Calculated properties

Compound & Space group & System & Functional & Remark & Result & experiment \\
\hline
ZnCd5Te6 & P31m & -2% biaxial strain in the (0001) plane & GGA-PBEsol & - & strain energy per atom 6.603 meV atom⁻¹; half-trace of the in-plane stress tensor (compression negative) -1.621 GPa & - \\
Ba2 Bi1 Nb1 O6 & P4/mmm & - & GGA-PBEsol & - & DOS near EF (about ±0.2 eV) 0.133 states/eV per atom & - \\
Ge3 N8 Si3 & Cc & +2.4% (001) biaxial strain, out-of-plane dimension fixed & GGA-PBE & - & strain energy per atom 18.30 meV atom⁻¹; half-trace of the in-plane stress tensor (compression negative) 10.13 GPa & - \\
C4 Ta5 Ti3 & P3m1 & -1.5% uniaxial strain parallel to [0001] & r²SCAN & - & strain energy per atom 3.740 meV atom⁻¹; stress along the uniaxial loading direction (positive for tension) -5.942 GPa & - \\
C2 Ca1 Ga2 & P2/m & - & r²SCAN & - & mean atomic volume 14.7 Å³/atom & - \\
ZrTa & Cmmm & - & EAM (force field) & without LO-TO splitting & highest-frequency Γ mode without LO–TO splitting 195 1/cm & - \\
O7 Te1 Ti4 & Pmm2 & - & HSEsol & - & computed minimum direct band gap 0.852 eV & - \\
Ag2 Au1 Br3 & P-3m1 & - & PET-OMat-S (machine-learned potential) & - & ΔEf -0.25 eV atom⁻¹ & - \\
Mo1 N2 Ti1 & P-6m2 & pressure: 4 GPa & GGA-PBEsol & - & lowest zone-center optical phonon frequency (negative if imaginary) 188.4 1/cm & - \\
alpha-elemental tin & - & - & PET-MAD-S 1.6 (machine-learned potential) & - & bulk elastic modulus 38 GPa & bulk modulus 42.5 GPa (semiconducting form) \\
As1 In4 P3 & Cm & - & GGA-PBEsol & - & vt (polycrystal) 2.482 km s⁻¹; Debye temperature from elastic constants 278.2 K & - \\
PbTaVS6 & - & sheet & r²SCAN & - & electron affinity (EA) 5.62 eV & - \\
niobium monophosphide & I41md & - & GGA-PBEsol & doubtful & elastic constant C11 337.5 GPa; elastic constant C12 171.2 GPa; elastic constant C13 147.5 GPa; elastic constant C33 240.7 GPa & C11 350 GPa (tetragonal non-centrosymmetric, single crystal, 77 K, ultrasound pulse-echo), C33 280 GPa (tetragonal, 1.8 K, ultrasound pulse-echo with density) \\
LaScAl2O6 & P21/c & - & SevenNet-0+D3(BJ) (machine-learned potential) & - & lowest zone-center optical phonon frequency (negative if imaginary) -59.79 1/cm & - \\
B2 In1 N3 & Fmm2 & - & MACE-MPA-0 (machine-learned potential) & doubtful: it includes the strain energy of another functional's geometry & ΔEf -0.41 eV atom⁻¹ & - \\
Hg6 Pb2 S1 Se1 Te6 & R3m & - & LDA & - & hole conductivity effective mass (directional harmonic mean) 0.538 m0 & - \\